Computed values

Within MACE-MPA-0 (machine-learned potential), Fe2MnNi [P3m1] is found to have a formation energy of 0.06 eV/atom.
tetragonal Pb2ZnS2Se [I-4m2, no. 119] was studied in PET-OMAD-S (machine-learned potential) (remark: without LO-TO splitting), where its highest zone-center phonon frequency equals 276 cm-1.
HgZn3Se2Te2 [Pmm2] (+0.5% uniaxial strain along [100]) was studied in Stillinger-Weber (force field), where its volume equals 26.8 Å³/atom.
Within rVV10, trigonal W2SSe3 [P3m1, no. 156] (ε_[1-100] = +0.75%, uniaxial) is found to have a volume of 20.6 Å³/atom.
Within PET-OMat-S (machine-learned potential), rhombohedral CdNiO2 (cadmium nickel oxide) [R-3m, no. 166] is found to have an elastic constant C44 of 57.97 GPa.
Within revPBE, monoclinic Sn2Ge2SeTe3 [Cm, no. 8] is found to have a theoretical smallest direct gap of 0.484 eV.
Within r2SCAN+rVV10, L21 TmAu2In is found to have a density of states within about 0.2 eV of the Fermi level of 2.291 states/eV per atom, a mean Fermi velocity of 1.994 10⁵ m/s, a spin polarisation near the Fermi level of -81.31 % and a largest spin moment on one atom of 1.586 μB.
An atomically thin sheet of WSSe was studied in HSE06@PBE, where its theoretical band gap equals 2.12 eV.
WPb2 [P6222] (at 1 GPa) was studied in PBE, where its density of states within about 0.2 eV of the Fermi level equals 0.683 states/eV per atom.
Cu3Ag3Sn2 [P4mm] was studied in LAK, where its density of states within about 0.2 eV of the Fermi level equals 0.277 states/eV per atom.
Within PBE+D3(BJ), monoclinic GaB3N2P2 [Cm, no. 8] ((001) biaxial strain, ε = +1%) is found to have a density of states within about 0.4 eV of the Fermi level of 0.095 states/eV per atom, an energy relative to the unstrained cell of 2.147 meV/atom and a mean in-plane stress, positive in tension of 3.089 GPa.
trigonal Zr4S5Se3 [P3m1, no. 156] was studied in PBE+D3(BJ), where its density equals 4.663 g/cm³, its mean distance to the nearest neighbour equals 2.596 Å, its lattice constant a equals 3.667 Å, its lattice constant c equals 23.30 Å and its mean distance from the Zr site to its 6 nearest neighbours equals 2.602 Å.
cubic HgTaO3 (mercury tantalum oxide) [Pm-3m, no. 221] was studied in PBEsol, where its volume equals 12.8 Å³/atom.
Within SevenNet-l3i5 (machine-learned potential), PbSO4 [Pmn21] is found to have a formation energy of -1.45 eV/atom. In the lab, PbSO4 (orthorhombic, Pnma) shows a formation enthalpy of -920 kJ/mol, or -1.59 eV/atom.
BaSc2HfO6 [R32] was studied in MACE-MPA-0 (machine-learned potential), where its formation energy equals -3.31 eV/atom.
trigonal Sn2GeSe6 [P-31m, no. 162] was studied in PBE+D3(BJ), where its theoretical band gap equals 0.18 eV.
rhombohedral GaAl7P8 (gallium aluminum phosphide) [R3m, no. 160] was studied in PBEsol, where its formation energy equals -0.55 eV/atom.
monoclinic PbCdTe2 (lead cadmium telluride) [Cm, no. 8] was studied in PBEsol, where its mean distance from the Te site to its first shell of neighbours equals 2.933 Å.
trigonal InGa5P3As3 [P3m1, no. 156] was studied in GFN1-xTB (tight binding), where its bulk modulus equals 65 GPa.
rhombohedral Hg2PCl [R3m, no. 160] was studied in revPBE+D3(BJ), where its density of states within about 0.2 eV of the Fermi level equals 0.152 states/eV per atom and its mean Fermi velocity equals 3.421 10⁵ m/s.
monoclinic Zr3GeO8 [P2/m, no. 10] was studied in rigid-ion Morse (force field), where its volume equals 11.9 Å³/atom. Experiment gives Zr3GeO8 (I-42m) a volume of 10.91 Å³/atom (diffraction).
B20 CoGe [P2_13, no. 198] (at a pressure of 8 GPa) was studied in r2SCAN, where its lowest optical phonon at the zone centre (negative if imaginary) equals 149.8 cm⁻¹.
rhombohedral SbScSe2Te [R3m, no. 160] was studied in PBE+D3(BJ) (remark: without LO-TO splitting), where its highest zone-center phonon frequency equals 255 cm-1.
Within PET-MAD-S 1.6 (machine-learned potential), orthorhombic GaAl7N8 (gallium aluminum nitride) [Pmm2, no. 25] (ε_[001] = +0.5%, uniaxial) is found to have a volume of 10.6 Å³/atom.